At the DFT-PBE level, NbO5Ta (Pmm2, No. 25) ((001) in-plane biaxial strain of +2%) shows a maximum first-shell bond length around oxygen of 2.099 Å and a lattice strain Δd/d0 of the (001) planes of -1.291 %.

At the DFT-PBE level, CIn2O (Fd-3m, No. 227) shows a crystallographic density Dx of 7.668 g/cm³, a mean nearest-neighbour (NN) spacing of 2.376 Å and an a-axis lattice constant of 9.629 Å.

According to DFT-PBE, Cu2LiP2 (I4/mmm, No. 139) has an electronic DOS in a window of about ±0.2 eV centered on the Fermi energy of 0.200 states/eV per atom.

According to DFT-PBE, LaRu3Si2 (P6/mmm) (-2.4% biaxial strain in the (0001) plane, other dimensions held) has an electronic DOS in a window of about ±0.2 eV centered on the Fermi energy of 0.975 states/eV per atom, an energy relative to the unstrained structure of 23.54 meV/atom and a mean in-plane stress (negative in compression) of -9.719 GPa.

According to DFT-PBE, AlGa2O6Sc (R3, No. 146) ((0001) in-plane biaxial strain of +1.5%) (remark: doubtful) has an energy relative to the unstrained structure of 5.598 meV/atom.

According to PBE+D3(BJ), MoS4Ti (P-6m2, No. 187) has a polycrystalline shear modulus in the Voigt-Reuss-Hill approximation of 31.60 GPa, a polycrystalline Young's modulus (Hill) of 79.88 GPa, an elastic constant C11 of 187.7 GPa, an elastic constant C12 of 59.77 GPa, an elastic constant C13 of 11.02 GPa and an elastic constant C33 of 61.86 GPa.

Experiment gives TiN (Fm-3m) a volume of 9.51 Å³/atom (diffraction). At the DFT (LDA) level, TiN (P63/mmc) shows a V/N of 9.1 Å3/atom.

According to DFT-PBE, Ba3O7Ti2 (Fmm2, No. 42) ((001) in-plane biaxial strain of +1%) has an electron effective mass m* of 0.89 m0.